DFT results

| crystal | space group | system | theory | result | experiment |
|---|---|---|---|---|---|
| Au2 Mo1 | Fd-3m, cubic | - | GGA-PBEsol | E_form 0.68 eV atom⁻¹ | - |
| Ag2 O6 P1 Ta1 | P-1, triclinic | - | HSE06 | calculated E_gap 3.70 eV | - |
| Ba2 Cd2 O1 P2 | I4/mmm, tetragonal | using the Ba2Sr2P2O cell parameters | WC | electronic density of states near the Fermi level (within about 0.2 eV) 0.277 states/eV per atom | - |
| Li2MgSnSe4 | I-4 | - | GGA-PBEsol | calculated E_gap 1.76 eV | Li2MgSnSe4 (orthorhombic diamond-like, Pmn21): band gap = 2.62 eV (powder, 300 K, UV-vis-NIR diffuse reflectance) |
| Al4 As3 Sb1 | Pmm2, orthorhombic | +1% (001) biaxial strain, out-of-plane dimension fixed | MS1 | energy relative to the unstrained structure 2.319 meV atom⁻¹; mean in-plane stress σ∥ (positive = tensile) 1.505 GPa | - |
| stannite Cu2CdGeS4 | - | - | r²SCAN | E_form -0.54 eV atom⁻¹ | - |
| Au2 Ba1 Se1 Si1 Te3 | P1, triclinic | under uniaxial strain of +0.8% in the [100] direction | HSE06 | calculated min. direct gap 1.431 eV; energy relative to the unstrained structure 0.133 meV atom⁻¹; axial stress under uniaxial loading (tensile positive) 0.170 GPa | - |
| C4 V4 W1 | I4/m, tetragonal | - | GFN1-xTB (tight binding) | compression modulus 210 GPa | - |